DFT results

[PET-OMat-S (machine-learned potential)] zirconium molybdenum nitride (ZrMoN₂) in No. 174: volume = 12 Å³ per atom
[DFT (PBEsol)] cesium lead oxide (Cs₂PbO₃) in No. 63, +1% biaxial strain in the (001) plane: longest distance from Pb to its first shell of neighbours = 2.197 Å, strain normal to the (001) plane = -0.461 %
[PET-OMAD-S (machine-learned potential)] ZrSi2O6 in C222, -1% uniaxial strain along [100]: energy relative to the unstrained cell = 0.530 meV/atom, uniaxial stress, positive in tension = -0.951 GPa
[TPSS] ZnNi₂O₄ spinel, no spin (remark: doubtful: it includes the strain energy of another functional's geometry): energy relative to the ferromagnetic start = 179.9 meV per Ni atom
[DFT (PBE)] B20 cobalt monosilicide: formation energy = -0.6 eV per atom [experiment: formation enthalpy = -100.4 kJ/mol, or -0.5203 eV/atom (298 K)]
[DFT (PBE)] fcc iron in No. 225 (remark: not the ground state): density = 8.786 g/cm³, mean distance to the nearest neighbour = 2.462 Å, lattice constant a = 3.482 Å, mean distance from the Fe site to its 12 nearest neighbours = 2.462 Å [experiment: density = 7.65 g/cm³ (γ, fcc, high-temperature phase), a = 3.65 Å (fcc, phase stable above 912 C)]
[SCAN] diamond (carbon): volume = 6 Å³ per atom [experiment: volume = 5.67 Å³/atom (diffraction)]
[DFT (PBEsol)] MgCu2-type BaPd₂: lowest optical phonon at the zone centre (negative if imaginary) = 81.40 cm⁻¹
[SCAN] TaCd₃ intermetallic in No. 221, +0.5% biaxial strain in the (001) plane: density of states within about 0.2 eV of the Fermi level = 0.343 states/eV per atom, mean Fermi velocity = 5.666 10⁵ m/s
[DFT-LDA] delafossite CuInO2 in R-3m, -3% uniaxial strain along [0001]: energy relative to the unstrained cell = 9.966 meV/atom
[PET-OMAD-S+D3(BJ) (machine-learned potential)] HfPtS2Se2 in Pm, +2.25% shear strain between [010] and [100]: lowest optical phonon at the zone centre (negative if imaginary) = 77.32 cm⁻¹
[DFT (PBEsol)] ZrTaGe2 in Pmm2, at 2.5 GPa: longest distance from Zr to its first shell of neighbours = 3.073 Å, change in volume = -1.644 %
[DFT (PBE)] lead strontium titanium oxide (PbSrTi₂O₆) in No. 99: volume = 13 Å³ per atom
[PET-MAD-S 1.6+D3(BJ) (machine-learned potential)] Sb₂Se₂Te in No. 160, -1% biaxial strain in the (0001) plane: volume = 29 Å³ per atom [experiment: unstrained Sb2Se2Te (R3m): volume = 28.79 Å³/atom (diffraction)]
[DFT (PBE)] BaHfO₂S in No. 99: formation energy = -2.8 eV per atom
[MACE-MPA-0 (machine-learned potential)] TcO2 in P42/mnm: formation energy = -1.6 eV per atom [experiment: TcO2 (P21/c): formation enthalpy = -103.7 kcal/mol (298 K)]